Simulation summary

Task: estimate the GLLB-SC result for a 2D form of hafnium titanium sulfide (Hf2TiS6) (space group C2/m, No. 12) (2L).
Answer: computed band gap E_g 1.37 eV

Task: estimate the HSE06@PBE result for molybdenum tungsten sulfide (MoWS4) (space group Cm, No. 8).
Answer: computed band gap E_g 1.31 eV
In experiments on MoWS4 (alloy, P63/mmc), the band gap is 1.4 eV (photoluminescence at ambient conditions).

Task: estimate the PBEsol result for intermetallic TiNbFe4 (space group P63mc, No. 186) (remark: doubtful).
Answer: computed band gap E_g 0.00 eV

Task: estimate the HSE06 result for TiCrTa2O8 (space group Imm2).
Answer: computed band gap E_g 1.69 eV

Task: estimate the PBE result for the (110) facet of SnGeO4 (space group I41md, No. 109) (slab thickness = 9.4 Å).
Answer: computed band gap E_g 1.49 eV

Task: estimate the HSE06@PBE result for Ge2Si (space group Imma, No. 74).
Answer: computed band gap E_g 0.98 eV

Task: estimate the PBE result for the (100) surface of GdRuPdSi2 (space group I-4m2) (6.1 Å film).
Answer: computed band gap E_g 0.00 eV

Task: estimate the LDA result for the (010) facet of rubidium copper bromide (RbCuBr3) (space group Pbcn, No. 60) (slab thickness = 18.3 Å) (remark: not the ground state).
Answer: computed band gap E_g 0.00 eV

Task: estimate the PBE result for the (100) facet of Sc4O3Se2S (space group C2, No. 5) (slab thickness = 8.8 Å) (remark: doubtful: the cells may differ in a second way, such as a distortion that only some of them made, so their differences needn't come from the stated change).
Answer: computed band gap E_g 1.48 eV

Task: estimate the PBE+D3(BJ) result for indium gallium selenide (In2GaSe3) (space group Cm, No. 8).
Answer: computed band gap E_g 0.32 eV

Q: What does HSE06@PBE give for the (100) facet of SnSi2Ge3 (space group I-4m2, No. 119) (4.1 Å layer with hydrogen surface passivation)?
A: The computed band gap E_g is 2.09 eV.

Task: estimate the PBE0@PBE result for the (10-10) surface of Ca2PbF6 (space group P-3m1) (13.9 Å film).
Answer: computed band gap E_g 6.88 eV

Task: estimate the HSE06@PBE result for magnesium zinc oxide (MgZnO2) (space group Pmn21, No. 31).
Answer: computed band gap E_g 3.65 eV
In the lab, Mg0.5Zn0.5O (alloy) shows a band gap of 4.5 eV (film, metastable solid solution).

Task: estimate the LDA result for the (110) facet of hafnium tantalum boride (HfTaB2) (space group P4/mmm, No. 123) (slab thickness = 9.3 Å).
Answer: computed band gap E_g 0.00 eV

Q: What does HSE06@PBE give for the (100) facet of GeSiO4 (space group Pmn21, No. 31) (slab thickness = 7.0 Å)?
A: The computed band gap E_g is 2.90 eV.

Task: estimate the HSE06@PBE result for BiSbS3 (space group Pnma, No. 62).
Answer: computed band gap E_g 1.57 eV